Computed values

PBE gives In6AlGaS8 (Amm2) (+1.2% biaxial strain in the (010) plane) a calculated lowest direct bandgap of 1.114 eV.
TPSS gives PtS (P6<sub>3</sub>/mmc) a calculated band-gap energy of 0.0 eV. Experimentally, PtS (tetragonal, B17, P42/mmc) has an optical gap of 0.8 eV (polycrystal).
PBEsol predicts that wurtzite CdO (P6<sub>3</sub>mc) has a compression modulus of 103 GPa. Experiment gives CdO (Fm-3m) a bulk modulus of 150 GPa (powder, high-pressure X-ray diffraction).
r2SCAN+rVV10 predicts that Ta2WCN2 (Amm2) (+3% uniaxial strain along [010]) has a volume of 12 Å3/atom.
PBEsol predicts that BaSrZr<sub>2</sub>O<sub>6</sub> (P4/mmm) (at 4.5 GPa) has a volume of 14 Å3/atom.
PBEsol gives MgCdSnGeO<sub>6</sub> (R3) a volume of 11 Å3/atom.
PBE gives cubic MgO<sub>2</sub> (-0.5% (110) biaxial strain) a total energy per atom referenced to zero strain of 0.400 meV/atom and a ⟨σ<sub>∥</sub>⟩ (tension positive) of -1.304 GPa.
PBE+U gives Li<sub>2</sub>ReNi<sub>3</sub>O<sub>8</sub> (R-3m) a net spin moment of 0.4 μB per atom.
PBEsol gives Mn3PtN (P-4m2) a volume of 11 Å3/atom. Experimentally, Mn3PtN (Pm-3m) has a volume of 12.53 Å³/atom (diffraction).
PBEsol gives PbSi<sub>3</sub>C<sub>4</sub> (Amm2) (atomic ordering with Amm2 symmetry) a lattice parameter along the a axis of 3.233 Å, a unit-cell parameter b of 6.505 Å, a lattice constant c of 9.185 Å, a D<sub>calc</sub> of 5.837 g cm⁻³ and an average distance from each atom to its closest neighbor of 1.927 Å.
HSE06 gives MgZnSi<sub>2</sub>O<sub>6</sub> (R3) a calculated band-gap energy of 6.7 eV.
PBE+U predicts that Ba2Mg2FeF10 (C2/m) has a net spin moment of 0.3 μB per atom.
rev-vdW-DF2 predicts that WSnMo<sub>2</sub>S<sub>8</sub> (P-6m2) has a heat of formation of -0.7 eV per atom.
PBE+D3(BJ) predicts that Ga2TeSe (P-3m1) (-3.6% uniaxial strain along [0001]) has a lattice parameter along the a axis of 3.954 Å, a lattice constant c of 15.68 Å, a D<sub>calc</sub> of 5.415 g cm⁻³, an average distance from each atom to its closest neighbor of 2.507 Å, a shortest bond length from Se to its first coordination sphere of 2.526 Å and a distance from Se to its farthest first-shell neighbor of 2.526 Å.
PBE+D3(BJ) gives CaSn2ZnO4 (I4mm) (-2% biaxial strain in the (001) plane) a (001) out-of-plane strain of 2.565 %.
r2SCAN predicts that Mg<sub>2</sub>BiVO<sub>6</sub> (Cmcm) has a net spin moment of 0.0 μB per atom.